Compound	Symmetry	Case	measured	Functional	Result
CaLaAsSe	R3m, #160	-	-	WC	electron effective mass m* 0.33 m_0
Mg$_5$CdO$_6$	P$\bar{6}$m2, #187	-	-	LDA	calculated lowest direct bandgap 1.880 eV
Y$_2$Sb	P4/nmm, #129	-	-	vdW-DF-cx	D(E) averaged from about 0.2 eV below to about 0.2 eV above E$_F$ 0.796 states/eV per atom
In$_3$Ga$_3$Sb$_2$P$_4$	Cm, #8	(001) in-plane biaxial strain of -0.8%	-	r²SCAN	ΔE vs. the undeformed cell 1.232 meV atom⁻¹; ⟨σ$_∥$⟩ (tension positive) -0.978 GPa
Hf2ZrS2Se2Te2	C2/m	-	-	rVV10	enthalpy of formation -1.24 eV atom⁻¹
Ti3Ni2Ga	P4/mmm	on the lattice of Sc3Ni2Ga	-	vdW-DF-cx	D(E) averaged from about 0.2 eV below to about 0.2 eV above E$_F$ 1.373 states/eV per atom; spin polarization P close to the Fermi level 8.58 %; maximum spin magnetic moment on a single atom 0.451 Bohr magnetons
beta-ErH2	Fm-3m	+2% biaxial strain in the (110) plane	unstrained ErH2 (Fm-3m): volume 11.20 Å³/atom (diffraction)	LDA+U	mean atomic volume 11.4 Å³/atom
LiZn2ScSe4	I-42m	-	-	HISS	calculated energy gap 3.63 eV
Mg$_2$AuCu	Fm$\bar{3}$m, #225	-	-	LDA	calculated energy gap 0.00 eV
Al4Sb3P	P-43m	-	-	rev-vdW-DF2	mean atomic volume 27.3 Å³/atom
Y4Sb2S3	P-3m1	-	-	HSE06+D3(BJ)	elastic stiffness constant C$_{33}$ 61.87 GPa; elastic stiffness constant C$_{44}$ 15.33 GPa; VRH Poisson's ratio 0.298; longitudinal wave velocity of the polycrystalline aggregate 3.957 km/s; transverse elastic wave velocity in the polycrystal 2.122 km/s; θ$_D$ from elastic constants 238.3 K
sulphur	Cmcm, #63	at a pressure of 8 GPa	S (Fddd) at ambient pressure: volume 25.32 Å³/atom (diffraction)	rVV10	mean atomic volume 19.4 Å³/atom